(C12H10O4N2)Cl2 (C2): theory against experiment

### Volume
| source | value | notes |
|---|---|---|
| r2SCAN+rVV10 | 10.6 Å³/atom | calculated |
| lab | 11.06 Å³/atom | 173 K, diffraction |